crystal, space group, system, observed, functional, remark, result
tetragonal Ti₂Ba₃O₆ (1 0 1), I4/mmm, thickness t = 3.9 Å, -, GGA-PBEsol, -, specific surface energy 0.9 J/m2
rhombohedral ordered ScSe₀.₅S₀.₅, R3m, "neutral interstitial C (Cᵢ), supercell of 52 atoms", -, r²SCAN, -, maximum host-atom displacement Δr_max 0.280 angstrom
monoclinic BiAlS₂ (1 1 0), P2/c, thickness t = 9.6 Å, -, r²SCAN, -, electron affinity (EA) 4.6 eV
MgVO3, Cmcm, "Zn substituting for V, 12.5% Zn", -, HSE, doubtful, calculated maximum gap around the Fermi energy 1.211 eV
monoclinic BiFeSbF₈, Cm, -, -, r2SCAN+rVV10, -, mean atomic volume 14 Å^3/atom
orthorhombic Zn₃PtBa, Cmc2₁, -, -, N12, doubtful: it includes the strain energy of another functional's geometry, ΔE_f -0.3 eV/atom
chromium diphosphide, -, "(100)-oriented slab, roughly 7 angstroms thick", -, PBEsol+DMFT, -, largest long-lived d-shell local moment in the paramagnetic state 0.391 μ_B; maximum equal-time d-shell moment 1.940 μ_B; m*/m_band 1.328
4Hb-tantalum disulfide, P6₃/mmc, "freestanding sheet, N = 2 layers", TaS2 (P-3m1): work function = 5.2 eV, r²SCAN, doubtful, work function 6.1 eV
Ir5Rh4, Immm, "(001) surface, 17.1 Å film", -, r²SCAN, -, work function 5.5 eV
cubic PdTa₃, Pm3̄n, -, -, r²SCAN, -, Hill shear modulus 94.65 GPa; polycrystalline Young's modulus (Hill) 248.4 GPa; elastic stiffness constant C11 425.3 GPa; elastic stiffness constant C12 118.2 GPa; elastic stiffness constant C44 67.75 GPa; VRH Poisson's ratio 0.312
tetragonal VNb₂HfC₄, I4/mmm, -, -, r²SCAN, -, ΔE_f -0.7 eV/atom
Hg3ZnS4, Cm, "(010) surface, 8.1 Å film", -, HSE, -, electron affinity (EA) 4.4 eV
tetragonal ordered Sr₀.₇₅Ca₀.₂₅S (1 1 0), P4/mmm, thickness t = 11.8 Å, -, HISS, -, calculated E_g 4.0 eV
tetragonal AuSrBa₂, P4/mmm, "neutral Au vacancy (V(Au)), supercell of 32 atoms", -, GGA-PBEsol, -, electronic density of states near the Fermi level (within about 0.4 eV) 1.077 states/eV per atom
Ta5Nb2Ni6, R-3m, "(10-11) surface, 4.2 Å film", -, PET-OMat-S (machine-learned potential), -, specific surface energy 2.6 J/m2
monoclinic Hf₅C₄N, C2/m, "substitutional Zr impurity at the Hf site (Zr(Hf)) (site 1 of 3), 1-in-15 replacement", -, r²SCAN, -, electronic density of states near the Fermi level (within about 0.4 eV) 0.141 states/eV per atom
tetragonal W₆Ta (0 0 1), I4/mmm, thickness t = 11.1 Å, -, DFT-LDA, -, calculated E_g 0.0 eV
KNa2LaI6, R3, -, -, optPBE-vdW, doubtful, hole conductivity effective mass (directional harmonic mean) 1.608 m0
chalcopyrite AgInS2, I-42d, "Ta substituting for Ag, 1 in 10", -, HSE, doubtful: it includes the strain energy of another functional's geometry, ΔE_sub 2.8 eV
rhombohedral ordered FeSi₀.₂₅Ge₀.₇₅, R3, -, -, HSE, doubtful: it includes the strain energy of another functional's geometry, mixing energy relative to FeSi and FeGe in the P213 structure 26.95 meV/atom
Fe5Si, P-3m1, "(10-10) surface, 10.2 Å film", -, HSE, -, calculated E_g 0.0 eV
trigonal InCdRbCl₆, P312, "neutral Cl vacancy (V(Cl)), supercell of 27 atoms", -, HSE, -, calculated maximum gap around the Fermi energy 2.725 eV; calculated highest occupied to lowest unoccupied eigenvalue gap 1.266 eV; total spin moment m_s of the cell 1 μ_B; largest local magnetic moment (spin contribution) 0.321 μ_B
tetragonal Al₅RhW₂, P4/mmm, "neutral Al vacancy (V(Al)) (next to 6 Al, 2 Rh and 4 W), 32-atom supercell, elemental reference states", -, r²SCAN, doubtful, ΔE_f 2.3 eV
Zn4S3Te, P-4m2, "neutral O interstitial, 32-atom cell", -, GGA-PBEsol, -, maximum host-atom displacement Δr_max 0.905 angstrom